Calculated properties

VSiC2 in P3m1
functional: PET-MAD-S 1.6 (machine-learned potential)
single-crystal elastic constant C44: 81.20 GPa

ordered Cd0.5Zn0.5Te in P3m1
functional: MACE-MPA-0 (machine-learned potential)
single-crystal elastic constant C44: 12.57 GPa

PtAgCu2 in R3m
functional: SevenNet-l3i5 (machine-learned potential)
single-crystal elastic constant C44: 32.04 GPa
Poisson's ratio from the Hill-averaged bulk and shear moduli: 0.378
isotropic aggregate V_P: 4.417 km/s
shear sound speed (polycrystalline): 1.959 km/s
Θ_D (elastic): 269.7 K

TiMoN2 in P4/mmm
functional: PET-OMAD-S (machine-learned potential)
single-crystal elastic constant C44: 77.28 GPa
Poisson's ratio from the Hill-averaged bulk and shear moduli: 0.328
isotropic aggregate V_P: 7.805 km/s
shear sound speed (polycrystalline): 3.947 km/s
Θ_D (elastic): 620.4 K

rock-salt yttrium monosulfide
functional: LDA
single-crystal elastic constant C44: 25.56 GPa
Poisson's ratio from the Hill-averaged bulk and shear moduli: 0.300
isotropic aggregate V_P: 5.958 km/s
shear sound speed (polycrystalline): 3.184 km/s
Θ_D (elastic): 391.5 K
experiment: C44 = 30 GPa, Poisson's ratio = 0.284 (NaCl type, polycrystal), longitudinal speed of sound = 5.79 km/s (from the elastic constants, on a single crystal), transverse speed of sound = 3181 m/s (NaCl type, polycrystal), Debye temperature = 387 K (NaCl structure, from elastic constants, from measured elastic constants)

Li6CS in P-6m2
functional: MACE-MPA-0 (machine-learned potential)
single-crystal elastic constant C44: 22.22 GPa
Poisson's ratio from the Hill-averaged bulk and shear moduli: 0.312
isotropic aggregate V_P: 6.904 km/s
shear sound speed (polycrystalline): 3.607 km/s
Θ_D (elastic): 524.0 K

Pt2Ni3Ge2Si3 in P3m1
functional: PET-OMat-S (machine-learned potential)
single-crystal elastic constant C44: 24.93 GPa
Poisson's ratio from the Hill-averaged bulk and shear moduli: 0.445
isotropic aggregate V_P: 3.909 km/s
shear sound speed (polycrystalline): 1.236 km/s
Θ_D (elastic): 168.0 K

Mg2SnGeO6 in R3
functional: SevenNet-l3i5+D3(BJ) (machine-learned potential)
single-crystal elastic constant C44: 94.84 GPa

Ga3P2As in I-4m2
functional: GFN1-xTB (tight binding)
single-crystal elastic constant C44: 44.40 GPa
Poisson's ratio from the Hill-averaged bulk and shear moduli: 0.271
empirical Vickers hardness estimate: 5.333 GPa
isotropic aggregate V_P: 5.189 km/s
shear sound speed (polycrystalline): 2.910 km/s
Θ_D (elastic): 339.2 K

GeBi2Se2Te2 in R3m
functional: PET-MAD-S 1.6 (machine-learned potential)
single-crystal elastic constant C44: 17.39 GPa

Hg6S3Te2Se in P31m
functional: PBE
remark: doubtful
single-crystal elastic constant C44: 11.02 GPa
Poisson's ratio from the Hill-averaged bulk and shear moduli: 0.367
isotropic aggregate V_P: 2.789 km/s
shear sound speed (polycrystalline): 1.278 km/s
Θ_D (elastic): 136.9 K

Au4InAg in R3
functional: PET-OMAD-S (machine-learned potential)
single-crystal elastic constant C44: 29.41 GPa